Simulation summary

[mBJ] MgCd2Zn2Se5 (space group Imm2): computed minimum direct band gap = 2.437 eV
[r²SCAN] Hf2MoPt (space group P4/mmm): V/N = 18.0 Å3/atom
[GGA-PBEsol] Na2YSbTe4 (space group P2/m), on the lattice of Na2LaSbTe4: lowest zone-center optical phonon frequency (negative if imaginary) = 40.88 cm⁻¹
[HSE06] Cs2I5Cl (space group R-3m): directional harmonic mean hole mass ⟨1/m_h*⟩⁻¹ = 2.038 m_0, highest zone-center phonon frequency of the computed cell = 153.2 cm⁻¹, mixing energy relative to CsCl3 and CsI3 in the R-3m structure = 60.68 meV atom⁻¹
[PET-OMAD-S (machine-learned potential)] SiO2 (space group P6322), +1.6% uniaxial strain along [0001]: strain-induced change in total energy = 2.637 meV atom⁻¹, σ (uniaxial, tension positive) = 3.331 GPa
[PBEsol on HSE06 bands with spin–orbit coupling] CaMgS2 (space group P4/mmm): isotropic average of the electron mobility at T = 300 K = 71.37 cm²/Vs, μ_e,ab (300 K) = 67.30 cm²/Vs, electron mobility parallel to c at 300 K = 79.52 cm²/Vs, mean electron mobility in the plane of strain at 300 K = 67.30 cm²/Vs, out-of-plane electron mobility at 300 K under in-plane strain = 79.52 cm²/Vs
[HSE06] In2GaAlN4 (space group P-42m), -1% biaxial strain in the (001) plane: computed band gap = 1.91 eV
[rSCAN] Pd, -0.8% uniaxial strain along [111]: V/N = 14.9 Å3/atom; vs measured: unstrained Pd (Fm-3m): volume 14.71 Å³/atom (diffraction)
[LDA] Ni5PTe2 (space group I4/mmm), on the lattice of Ni5AsTe2: mean density of states in a window of roughly ±0.2 eV centred on E_F = 0.737 states/eV per atom
[vdW-DF2] B19 MoIr (space group Pmma), -2% biaxial strain in the (001) plane: mean density of states in a window of roughly ±0.2 eV centred on E_F = 0.807 states/eV per atom, avg. Fermi velocity v_F = 4.957 10⁵ m/s, strain-induced change in total energy = 23.89 meV atom⁻¹, average in-plane normal stress (+ tensile, − compressive) = -12.03 GPa
[HSE06] MoNi (space group Pmma) (remark: without LO-TO splitting): highest Γ-point phonon frequency = 253 cm⁻¹
[HSE06] CuGaSeS (space group Cc): computed band gap = 1.73 eV; vs measured: CuGaSeS (I-42d): optical gap 1.92 eV (temperature not clearly stated, probably 77 K, absorption)
[GGA-PBEsol] NbVRe2 (space group Fm-3m): elastic stiffness constant C44 = 124.5 GPa, direction-averaged ω_p = 4.254 eV, orientation-averaged ρλ product = 17.04 10⁻¹⁶ Ω m², Hill-averaged Poisson ratio = 0.290, aggregate compressional wave velocity V_P = 5.758 km s⁻¹, polycrystalline transverse sound velocity = 3.131 km s⁻¹
[MACE-MPA-0 (machine-learned potential)] BaSr3Sn2S8 (space group C2): V/N = 29.1 Å3/atom
[GGA-PBEsol] Na2HOBr (space group P21/m): E_form = -1.49 eV per atom
[HSE06] Y2Sc2InN5 (space group Immm): computed minimum direct band gap = 1.762 eV
[SevenNet-0 (machine-learned potential)] Sr3OTe2 (space group P-3m1): E_form = -1.89 eV per atom
[LDA+SOC] γ′-Ni3Al (space group Pm-3m), +1% uniaxial strain along [001]: mean density of states in a window of roughly ±0.2 eV centred on E_F = 1.051 states/eV per atom, largest single-site spin moment (m_max) = 0.195 μB, largest orbital moment magnitude on any atom = 0.012 μB; vs measured: unstrained Ni3Al (cubic Cu3Au type (L1_2), Pm-3m): ordered moment 0.075 μB (for Ni, magnetisation)
[GGA-PBEsol] FeB-type HfSi: lowest zone-center optical phonon frequency (negative if imaginary) = 111.3 cm⁻¹
[r2SCAN+rVV10] Cu2CaSnSSe3 (space group Cm): computed band gap = 0.73 eV
[r²SCAN] Ta2WMoC2 (space group Pm): cell length a = 4.771 Å, lattice parameter b = 3.086 Å, lattice constant c = 5.339 Å, D_calc = 14.06 g/cm³, ⟨d_NN⟩ = 2.136 Å, lattice angle β of the conventional cell = 90.28 degrees
[BLYP] Ba2HgP2 (space group I4/mmm) (remark: without LO-TO splitting): highest Γ-point phonon frequency = 304 cm⁻¹
[PET-OMAD-S (machine-learned potential)] ZrGeTe (space group P4/nmm): isotropic shear modulus μ (Hill approximation) = 57.40 GPa, isotropic Young's modulus in the Voigt–Reuss–Hill (VRH) scheme = 143.2 GPa, elastic stiffness constant C11 = 153.7 GPa, elastic stiffness constant C12 = 71.60 GPa, elastic stiffness constant C13 = 66.12 GPa, elastic stiffness constant C33 = 136.3 GPa
[LDA] Ni2AgAu (space group P2/m): computed band gap = 0.00 eV
[LDA] L12 NbAl3: V/N = 15.2 Å3/atom
[GGA-PBEsol] Al2C3 (space group C2/m), on the lattice of Mg2C3: mean density of states in a window of roughly ±0.2 eV centred on E_F = 0.318 states/eV per atom
[PET-OMat-S (machine-learned potential)] ZrNiCu4 (space group F-43m): isotropic shear modulus μ (Hill approximation) = 50.79 GPa, isotropic Young's modulus in the Voigt–Reuss–Hill (VRH) scheme = 136.0 GPa, elastic stiffness constant C11 = 208.1 GPa, elastic stiffness constant C12 = 106.3 GPa, elastic stiffness constant C44 = 50.73 GPa, Hill-averaged Poisson ratio = 0.338
[r²SCAN] GaNbO4 (space group C2/m), +0.75% biaxial strain in the (001) plane: total (electronic + ionic) dielectric constant = 16.1
[r2SCAN+rVV10] TiPtAuZn (space group I-4m2): mean density of states in a window of roughly ±0.2 eV centred on E_F = 0.672 states/eV per atom, avg. Fermi velocity v_F = 4.473 10⁵ m/s
[HSE03+SOC] Ga2Al3P3Sb2 (space group R3m): computed band gap = 0.16 eV
[PET-OMat-S (machine-learned potential)] Ti2MoAl (space group P4/mmm): lowest zone-center optical phonon frequency (negative if imaginary) = 164.3 cm⁻¹
[AM05] Ta2Cr3Mn (space group R-3m): computed band gap = 0.00 eV